First-principles data

* InSiS3 (P-31m), start: r²SCAN: G0W0@r2SCAN lowest direct r2SCAN+G0W0 bandgap 3.52 eV, r2SCAN-based G0W0 direct–fundamental gap difference 0.51 eV
* ordered Mg$_{0.5}$Zn$_{0.5}$SiP$_2$ (I-4, #82), start: r²SCAN: G0W0@r2SCAN lowest direct r2SCAN+G0W0 bandgap 2.20 eV, r2SCAN-based G0W0 direct–fundamental gap difference 0.00 eV
* CdI2-type GeI$_2$ (P-3m1, #164), start: r²SCAN: G0W0@r2SCAN lowest direct r2SCAN+G0W0 bandgap 2.77 eV, r2SCAN-based G0W0 direct–fundamental gap difference 0.00 eV [experiment: band gap 2.59 eV (optical measurement)]
* Bi$_2$W$_3$O$_{12}$ (P2$_1$/c, #14), start: r²SCAN: G0W0@r2SCAN lowest direct r2SCAN+G0W0 bandgap 5.02 eV, r2SCAN-based G0W0 direct–fundamental gap difference 0.06 eV
* Tl2CdGeTe4 (I-42m), start: r²SCAN: G0W0@r2SCAN lowest direct r2SCAN+G0W0 bandgap 1.29 eV, r2SCAN-based G0W0 direct–fundamental gap difference 0.06 eV
* Bi4SiTe7 (P-3m1), start: r²SCAN: G0W0@r2SCAN lowest direct r2SCAN+G0W0 bandgap 1.01 eV, r2SCAN-based G0W0 direct–fundamental gap difference 0.00 eV
* Mg$_2$RuH$_6$ (Fm-3m, #225), start: r²SCAN: G0W0@r2SCAN lowest direct r2SCAN+G0W0 bandgap 4.76 eV, r2SCAN-based G0W0 direct–fundamental gap difference 0.00 eV
* CaSb$_4$Te$_7$ (P-3m1, #164), start: r²SCAN: G0W0@r2SCAN lowest direct r2SCAN+G0W0 bandgap 0.65 eV, r2SCAN-based G0W0 direct–fundamental gap difference 0.00 eV